Simulation summary

We ran MACE-MPA-0 (machine-learned potential) on VCoSi in P-62m and found that its B_0 is 198 GPa. When TaPt4S7Se3 in P3m1 (+4.5% shear strain between [1-100] and [0001]) is calculated with r²SCAN+D3(BJ), the density of states N(E) averaged over approximately E_F ± 0.4 eV is 0.193 states/eV per atom, the E(ε) − E(0) is 2.111 meV per atom and the τ is 0.693 GPa. We ran MACE-MPA-0+D3(BJ) (machine-learned potential) on C8H14O4 in P1 (+1% biaxial strain in the (010) plane, other dimensions held) (remark: doubtful: it relaxed to a cell whose proportions differ from the given one's by over 8%) and found that its E(ε) − E(0) is 0.216 meV per atom and its average in-plane stress (tensile positive) is 0.378 GPa. When AsCl5 in C2/m is calculated with HSE06+D3, the effective mass of electrons is 0.59 mₑ. We ran HSE06 on Hf3NbCN3 in Amm2 and found that its average volume per atom is 12 Å^3/atom. We ran MACE-MPA-0 (machine-learned potential) on Ga5Al3P8 in Amm2 (-2% uniaxial strain along [001]) and found that its E(ε) − E(0) is 1.919 meV per atom and its applied uniaxial stress (σ > 0 for tension) is -1.436 GPa. We ran PBEsol on In2BiSb in P-4m2 and found that its average volume per atom is 36 Å^3/atom. When cubic double perovskite Ba2FeMoO6 is calculated with r²SCAN, the density of states N(E) averaged over approximately E_F ± 0.2 eV is 0.182 states/eV per atom, the spin polarization near the Fermi level is -100 % and the maximum atom-resolved spin moment is 3.890 μB. Experiment gives it an ordered moment of 4.1 μB (for Fe, 10 K, neutron powder diffraction). We ran r²SCAN-L on ZrTi2SnS8 in P3m1 and found that its effective mass of electrons is 1.16 mₑ. We ran GW (G₀W₀@r²SCAN) on C4H10F4SiS2 in P2_1/c (on the lattice of C4H10F4GeS2) and found that its calculated bandgap is 8.5 eV. When chalcopyrite CuGaTe2 in I-42d (+3% uniaxial strain along [100], other dimensions held) is calculated with optB88-vdW (remark: doubtful: the gap is so narrow that the bands may be inverted), the effective mass of electrons is 0.03 mₑ. We ran PET-OMat-S (machine-learned potential) on Ge7Si2C in R3m (remark: without LO-TO splitting) and found that its highest-frequency Γ mode without LO–TO splitting is 607 1/cm. We ran MVS on CaCu5As4 in P-3m1 and found that its density of states N(E) averaged over approximately E_F ± 0.2 eV is 0.416 states/eV per atom. When Ru2RhAgAl6 in Amm2 is calculated with PET-OMat-S (machine-learned potential), the G_VRH is 70.24 GPa, the Hill Young's modulus E_H is 182.3 GPa, the ν (Hill average) is 0.298, the longitudinal sound speed in the polycrystalline material is 6.066 km/s, the transverse sound velocity v_t of the polycrystalline aggregate is 3.254 km/s and the θ_D from elastic constants is 444.8 K. When NbW4Mo5 in P4/mmm (+1% uniaxial strain along [001]) is calculated with PET-MAD-S 1.6 (machine-learned potential), the E(ε) − E(0) is 1.234 meV per atom and the applied uniaxial stress (σ > 0 for tension) is 2.546 GPa. When Ti5Pb in Cmmm is calculated with RPA@r²SCAN, the heat of formation is -0.1 eV/atom.